L12 IrMn3
functional: vdW-DF-cx
enthalpy of formation: -0.20 eV atom⁻¹

monoclinic CuF2 [P21/c]
functional: rev-vdW-DF2
enthalpy of formation: -1.59 eV atom⁻¹
measured: formation enthalpy -542.7 kJ/mol (298 K)

Al2CuO4 spinel
functional: r2SCAN0
enthalpy of formation: -2.66 eV atom⁻¹
measured: formation enthalpy -1823 kJ/mol (298 K)

MgCaSiO4 olivine
functional: MS2
enthalpy of formation: -3.04 eV atom⁻¹
measured: formation enthalpy -2251 kJ/mol, or -3.3329 eV/atom (monticellite, 298 K)

α-CaH2
functional: PET-OMATPES (a learned potential that was trained on r2SCAN), at its own relaxed structure and not DFT's
enthalpy of formation: -0.66 eV atom⁻¹
measured: formation enthalpy -186.2 kJ/mol, or -0.6433 eV/atom (298 K)

Nb2C [#62]
functional: r2SCANh
enthalpy of formation: -0.65 eV atom⁻¹
measured: Nb2C (phase not stated): formation enthalpy -45.4 kcal/mol (298 K)

K3B6O10Br [#160]
functional: HSE06+D3
enthalpy of formation: -2.51 eV atom⁻¹

A15 GaCr3
functional: r2SCAN0
enthalpy of formation: -0.11 eV atom⁻¹
measured: formation enthalpy -0.122 eV per atom (give or take 0.019, by high-temperature direct synthesis calorimetry)

Hg3Cs2S4 [#72]
functional: PBE
enthalpy of formation: -0.59 eV atom⁻¹

haydeeite (Cu3MgO6H6Cl2)
functional: PBE0
enthalpy of formation: -1.19 eV atom⁻¹

Rb2In2Te6O16 [#2]
functional: optB86b-vdW
enthalpy of formation: -1.38 eV atom⁻¹

Li6Rb5B11O22 [#5]
functional: vdW-DF3-opt2
enthalpy of formation: -2.48 eV atom⁻¹

BaB6 [#221]
functional: revTPSS
enthalpy of formation: -0.46 eV atom⁻¹
measured: formation enthalpy -79.6 kcal/mol (298 K)

D019 Al3Y
functional: PBEsol
enthalpy of formation: -0.45 eV atom⁻¹
measured: formation enthalpy -186 kJ/mol (give or take 0.019, at 298 K, by high-temperature Calvet calorimetry)

bertrandite Be4Si2O9H2
functional: r2SCAN
enthalpy of formation: -2.67 eV atom⁻¹

AlPd2 [#62]
functional: PBE0
enthalpy of formation: -1.00 eV atom⁻¹

ZnDyCsTe3 [#63]
functional: r2SCAN+D3
enthalpy of formation: -1.30 eV atom⁻¹

K2HgC4N4 [#227]
functional: vdW-DF3-opt2
enthalpy of formation: 0.02 eV atom⁻¹
measured: formation enthalpy -32.2 kJ/mol

chalcopyrite GaCuTe2
functional: r2SCAN+rVV10, corrected for spin-orbit coupling
enthalpy of formation: -0.31 eV atom⁻¹
measured: formation enthalpy -168.2 kJ/mol

Bi2O2Se [#139]
functional: MS2
enthalpy of formation: -0.99 eV atom⁻¹
measured: formation enthalpy -438 kJ/mol (give or take 0.035, at 298 K, from decomposition pressures)

Ni2B [I4/mcm]
functional: B3LYP
enthalpy of formation: -0.13 eV atom⁻¹
measured: formation enthalpy -63.8 kJ/mol (tetragonal, 298 K)

Pb2KCl5 [#14]
functional: r2SCAN+D3
remark: it relaxed far from the starting structure
enthalpy of formation: -1.69 eV atom⁻¹

BaLa2In2Se7 [Pbam]
functional: PBEsol
enthalpy of formation: -1.45 eV atom⁻¹

villiaumite (NaF)
functional: vdW-DF3-opt2
enthalpy of formation: -2.86 eV atom⁻¹
measured: formation enthalpy -573.6 kJ/mol, or -2.972 eV/atom (villiaumite, 298 K)